First-principles data

We ran hybrid DFT (HSE06) on a thin film exposing the (0001) face of Y4Ru2Ag (about 8 Å thick (on the ordered crystal's own axes), with Gd for the outermost Y) and found that its net spin moment is 2.04 μB per atom.
We ran DFT (LDA) on a (010) slab of RuIrCo4 (Amm2) (3.9 Å film) and found that its net spin moment is 1.21 μB per atom.
When the (001) surface of NpN (Fm-3m) (9.6 Å film) is calculated with HISS (remark: doubtful: the cells may be in different spin or electronic states, so their differences needn't come from the stated change), the net spin moment is 1.79 μB per atom.
When Li2MgCoF6 (R3) is calculated with PBEsol+SOC, the net spin moment is 0.30 μB per atom.
We ran rVV10 on HfTiV2Se8 (C2/m) and found that its net spin moment is 0.19 μB per atom.
When a (010) slab of CoAl2TeO8 (Cmmm) (9.5 Å film) is calculated with DFT (PBEsol), the net spin moment is 0.08 μB per atom.
We ran BEEF-vdW on a (001) slab of CoNi2 (I41/amd) (5.2 Å film) and found that its net spin moment is 1.07 μB per atom.
We ran DFT (PBEsol) on the (10-10) surface of TaRuCo (P63/mmc) (14.6 Å film) and found that its net spin moment is 0.06 μB per atom.
We ran DFT (PBEsol) on a (010) slab of MnPt5 (Cmmm) (11.7 Å film) and found that its net spin moment is 0.73 μB per atom.
When a (110) slab of FePt2Zn (P4/mmm) (3.9 Å film) is calculated with DFT (PBEsol), the net spin moment is 0.86 μB per atom.
When Co5GaBC (Imm2) is calculated with DFT (r2SCAN), the net spin moment is 0.60 μB per atom.
We ran DFT (r2SCAN) on Ni3PtAg5 (Imm2) and found that its net spin moment is 0.23 μB per atom.
We ran rVV10 on a freestanding sheet of NpSe3 (P21/m) (2 layers) and found that its net spin moment is 0.75 μB per atom.
We ran DFT (PBEsol) on a (11-20) slab of Mn3Co3Si2 (R3m) (7.9 Å film) (remark: doubtful: the cells may be in different spin or electronic states, so their differences needn't come from the stated change) and found that its net spin moment is 0.77 μB per atom.
When a (010) slab of MnCr2TeO8 (Cmmm) (9.6 Å film) is calculated with DFT (PBEsol) (remark: not the ground state), the net spin moment is 0.65 μB per atom.
We ran DFT (r2SCAN) on TaVRuAl (F-43m) and found that its net spin moment is 0.75 μB per atom.
When a (11-20) slab of PdNiF6 (R-3) (7.4 Å film) is calculated with hybrid DFT (HSE06), the net spin moment is 0.25 μB per atom.
We ran hybrid DFT (HSE06) on Fe5CoPt4 (Pmmm) and found that its net spin moment is 2.00 μB per atom.
When Cu2Ni3Pd2 (Cm) is calculated with DFT (r2SCAN), the net spin moment is 0.34 μB per atom.
We ran hybrid DFT (HSE06) on CdVO3 (Pnma) and found that its net spin moment is 0.20 μB per atom. Experiment gives it a net moment of 0.2 μB/atom (roughly, at 2 K, by SQUID magnetometry, on a polycrystal).
When the (0001) surface of Co (P6/mmm) (11.2 Å film) is calculated with DFT (r2SCAN), the net spin moment is 1.85 μB per atom.
When Mn3Ir3Co3Pb2Si (Imm2) is calculated with HSE12s, the net spin moment is 1.48 μB per atom.
We ran r2SCAN-L on VSe2 (R3m) and found that its net spin moment is 0.33 μB per atom.
When CsVSe2 (C2/c) is calculated with DFT (r2SCAN), the net spin moment is 0.50 μB per atom.